Computed values

Task: estimate the DFT (r2SCAN) result for half-Heusler MgPdSb.
Answer: minimum plasma energy over polarizations 6.27 eV, solar absorptance of a flat surface 36 %, LSPR quality factor −ε′/ε″ (λ = 633 nm) 1.86, optical reflectivity at a wavelength of 633 nm 65 %, visible light transmittance of a film 10 nm thick 86 % and polarization-dependent reflectance difference (633 nm) 0 points

Task: estimate the DFT-PBEsol result for tetragonal BaCaTl in I4mm, no. 107 (wavelength: 532, thickness: 10).
Answer: CIE 1976 a,b chroma 5, solar absorptance of a flat surface 37 %, visible light transmittance of a film 10 nm thick 40 %, width of the hyperbolic energy window 0.00 eV and polarization-dependent reflectance difference (532 nm) 1 points

Q: What does r2SCAN+rVV10 give for orthorhombic HfGe₂Te₄Se in Cmcm, no. 63?
A: The theoretical bandgap is 0.50 eV.

Q: What does r2SCAN+rVV10 give for rhombohedral Li₂AgBiSe₃ in R3m, no. 160?
A: The volume is 22.4 A^3/atom.

Q: What does r2SCAN+D4 give for monoclinic GaHCl₂ in C2/c, no. 15?
A: The density is 2.64 g/cm^3.

Q: What does DFT (r2SCAN) give for Ta3WH4 in P2/m?
A: The formation enthalpy is -0.06 eV/atom.

Q: What does optB86b-vdW give for rhombohedral Hf₂Zr₂B₂Cl₃ in R3m, no. 160?
A: The volume is 17.8 A^3/atom.

Q: What does DFT-PBEsol give for tetragonal CaZn₂Ge₂ in I4/mmm, no. 139?
A: The density is 5.57 g/cm^3 and the DOS(E_F) is 0.31 per eV per atom.

Task: estimate the DFT (r2SCAN) result for orthorhombic TaIO₅ in Pma2, no. 28.
Answer: formation enthalpy -1.61 eV/atom

Task: estimate the DFT (r2SCAN) result for tetragonal PtBeSi in I-42d, no. 122.
Answer: density 9.10 g/cm^3, cohesive energy 5.24 eV/atom and DOS(E_F) 0.283 per eV per atom

Q: What does Boltzmann equation in r2SCAN give for AlTaO4 in Pbcn (temperature: 300)?
A: The lattice thermal conductivity (κ_xx + κ_yy + κ_zz)/3 at room temperature in r2SCAN is 11.1 W m⁻¹ K⁻¹, the smallest eigenvalue of the κ_L tensor at room temperature (r2SCAN-BTE) is 6.80 W m⁻¹ K⁻¹, the κ_L,max/κ_L,min at room temperature (r2SCAN, BTE) is 2.04, the mean phonon Γ/ω at room temperature (r2SCAN BTE) is 1.2 % and the off-diagonal share of the lattice thermal conductivity at room temperature from r2SCAN Boltzmann transport is 6 %.
As measured, AlTaO4 (C2/m) has a thermal conductivity of 3.9 W/(m K) (polycrystal, 94.5% dense, 298 K, laser flash with DSC heat capacity).

Q: What does DFT (r2SCAN) give for tetragonal ZnSnAs₂ (zinc tin arsenide) in P-4m2, no. 115?
A: The formation enthalpy is -0.26 eV/atom.
In experiments on ZnSnAs2 (I-42d), the formation enthalpy is -58.6 kJ/mol.